Calculated properties

CrMoC<sub>2</sub> (chromium molybdenum carbide) (Pmm2, #25); SevenNet-l3i5 (machine-learned potential) (remark: without LO-TO splitting); highest zone-center phonon 627 cm-1
intermetallic NbRuCuAl (Pmmm, #47); MACE-MPA-0 (machine-learned potential) (remark: doubtful: it relaxed to a cell whose proportions differ from the given one's by over 8%; without LO-TO splitting); highest zone-center phonon 290 cm-1
HfNbO4 (Cmmm); SevenNet-0 (machine-learned potential) (remark: without LO-TO splitting); highest zone-center phonon 650 cm-1
Rb<sub>2</sub>CuBiCl<sub>6</sub> (rubidium copper bismuth chloride) (P-3m1, #164); PET-OMat-S (machine-learned potential) (remark: without LO-TO splitting); highest zone-center phonon 250 cm-1
GaB<sub>3</sub>N<sub>2</sub>Sb<sub>2</sub> (Pmm2, #25); rVV10 (remark: without LO-TO splitting); highest zone-center phonon 1336 cm-1
ZnHgSeTe (Pmm2, #25), -1% biaxial strain in the (100) plane; GGA-PBE (remark: without LO-TO splitting); highest zone-center phonon 177 cm-1
Ga<sub>5</sub>PAs<sub>4</sub> (I-4m2, #119); GFN1-xTB (tight binding) (remark: without LO-TO splitting); highest zone-center phonon 313 cm-1
SnC<sub>4</sub> (tin carbide) (R3m, #160); PET-OMat-S (machine-learned potential) (remark: without LO-TO splitting); highest zone-center phonon 1212 cm-1
VAsF (Cmmm, #65); MACE-MPA-0 (machine-learned potential) (remark: not the ground state; without LO-TO splitting); highest zone-center phonon 394 cm-1
intermetallic In<sub>2</sub>Cu (Fm-3m, #225), -0.8% uniaxial strain along [001]; LDA (remark: without LO-TO splitting); highest zone-center phonon 166 cm-1
LiLaCdP<sub>2</sub> (lithium lanthanum cadmium phosphide) (Pmmm, #47); PET-OMat-S (machine-learned potential) (remark: without LO-TO splitting); highest zone-center phonon 327 cm-1
rutile TiO2 (P42/mnm), -0.8% uniaxial strain along [001]; GGA-PBE (remark: without LO-TO splitting); highest zone-center phonon 771 cm-1 [experiment: unstrained TiO2 (rutile, P42/mnm): highest zone-centre phonon = 826 cm⁻¹ (B2g, highest Raman-active mode)]
intermetallic NiAg (P6<sub>3</sub>/mmc, #194); EAM (force field) (remark: without LO-TO splitting); highest zone-center phonon 225 cm-1
tungsten disulfide (WS<sub>2</sub>), isolated sheet, +0.8% biaxial strain in its plane; GGA-PBE (remark: without LO-TO splitting); highest zone-center phonon 423 cm-1
cubic perovskite SrTaO<sub>3</sub>; rev-vdW-DF2 (remark: without LO-TO splitting); highest zone-center phonon 610 cm-1
graphite (carbon) (P6<sub>3</sub>/mmc, #194), +3% biaxial strain in the (0001) plane; rVV10 (remark: without LO-TO splitting); highest zone-center phonon 1357 cm-1 [experiment: unstrained C (P63/mmc): highest zone-centre phonon = 1338 cm⁻¹ (polycrystal, UV Raman)]